Calculations on a 2D sheet of CrCl3 (biaxial in-plane strain ε = +1.5%) with MS2 yield a largest spin moment on one atom of 2.701 μB. Calculations on YNbO4 (P-4m2) with revPBE yield a calculated smallest direct gap of 1.922 eV. Experiment gives YNbO4 (C2/c) a band gap of 4.4 eV (transmittance). With DFT (PBEsol), we obtain for TmZn (Pm-3m) a net moment of 0.63 μB/atom. Calculations on PtNi3Ge2Si2 (Pm) (-4.5% uniaxial strain along [001]) with DFT (PBE) yield a longest distance from Ni to its first shell of neighbours of 2.874 Å and a mean transverse strain of 1.529 %. With MS2, we obtain for ZrS2 (Fm-3m) a volume of 20.3 Å³/atom. With DFT (PBEsol), we obtain for BaSrTiSnO6 (I-4) a lattice constant a of 5.665 Å, a lattice constant c of 8.055 Å, a density of 6.263 g/cm³ and a mean distance to the nearest neighbour of 2.123 Å. With DFT (r2SCAN), we obtain for SnGe3O8 (P2) (-1% uniaxial strain along [001]) an energy relative to the unstrained cell of 1.154 meV/atom and a uniaxial stress, positive in tension of -3.488 GPa. Calculations on La2TaAsO8 (Cm) (-3% (001) biaxial strain) with DFT (PBEsol) yield a volume of 12.4 Å³/atom. Calculations on TaTi2C3 (Immm) with DFT (PBE) yield an energy of formation of -0.87 eV/atom. Calculations on a 2D sheet of GeBiSbTe4 (biaxial in-plane strain ε = -1%) with hybrid DFT (HSE06) (remark: doubtful) yield an ionization energy of 4.81 eV. Calculations on a 2D sheet of SnGeO2 (-1.2% uniaxial strain along the shortest lattice vector) with HSEsol yield an electron affinity of 2.32 eV. With PET-OMAD-S (machine-learned potential), we obtain for Al3P2As (P-3m1) an energy of formation of -0.33 eV/atom. With SevenNet-0 (machine-learned potential), we obtain for CsRbPdBr5Cl (Imm2) a volume of 35.0 Å³/atom. Calculations on Sr2Cu3O4Cl2 (I4/mmm) with SevenNet-0 (machine-learned potential) yield a volume of 17.8 Å³/atom. As measured, it has a volume of 17.07 Å³/atom (diffraction). Calculations on YScNb2O8 (P1) (-1.5% strain applied along the [010] axis) with DFT (PBE) yield a volume of 11.7 Å³/atom. With rVV10, we obtain for FeVS2Se2 (P-6m2) (at the lattice parameters of FeTaS2Se2) a density of states within about 0.2 eV of the Fermi level of 0.612 states/eV per atom, a spin polarisation near the Fermi level of -50.69 % and a largest spin moment on one atom of 1.580 μB. With DFT (r2SCAN), we obtain for a 2D sheet of PbO (ε_yy = +2.4%, other strain components zero, y in-plane and ⊥ shortest lattice vector) a hole mass (harmonic mean over directions) of 2.471 m_e, an energy relative to the unstrained cell of 0.754 meV/atom and a uniaxial stress, positive in tension of 0.470 N/m. With EAM (force field), we obtain for D023 ZrAl3 (I4/mmm) an elastic constant C11 of 69.61 GPa, an elastic constant C12 of 77.22 GPa, an elastic constant C13 of 62.14 GPa, an elastic constant C33 of 66.67 GPa and an elastic constant C44 of 8.99 GPa. Experiment gives it a C11 of 208.8 GPa (295 K), a C12 of 70.5 GPa (295 K), a C13 of 49.1 GPa (295 K), a C33 of 208.3 GPa (295 K) and a C44 of 87.2 GPa (295 K). With DFT (PBE), we obtain for hexagonal CdS a density of 4.632 g/cm³, a mean distance to the nearest neighbour of 2.561 Å, a lattice constant a of 4.189 Å, a lattice constant c of 6.817 Å and a mean distance from the S site to its 4 nearest neighbours of 2.562 Å. As measured, it has a density of 4.9 g/cm³ (greenockite, 298 K, specific gravity) and a = 4.135, c = 6.712 Å (298 K, powder X-ray diffraction). Calculations on Hg4SeTe2S (Aem2) with DFT (PBEsol) yield a density of 7.894 g/cm³, a mean distance to the nearest neighbour of 2.648 Å, a lattice constant a of 8.875 Å, a lattice constant b of 8.851 Å and a lattice constant c of 12.52 Å. With MEAM (force field), we obtain for D022 VPd3 (+2.4% (001) biaxial strain) an energy relative to the unstrained cell of 6.665 meV/atom and a mean in-plane stress, positive in tension of 3.450 GPa. Calculations on Pb4Sn3Se7 (R-3m) (+1% (0001) biaxial strain) with MACE-MPA-0 (machine-learned potential) yield an energy relative to the unstrained cell of 0.977 meV/atom and a mean in-plane stress, positive in tension of 0.535 GPa. Calculations on GaAlCO (P63mc) (at the lattice parameters of InAlCO) with DFT (PBE) yield a calculated band gap of 0.23 eV. Calculations on CuSnO2 (P4mm) with PBE+D3(BJ) yield a volume of 15.6 Å³/atom.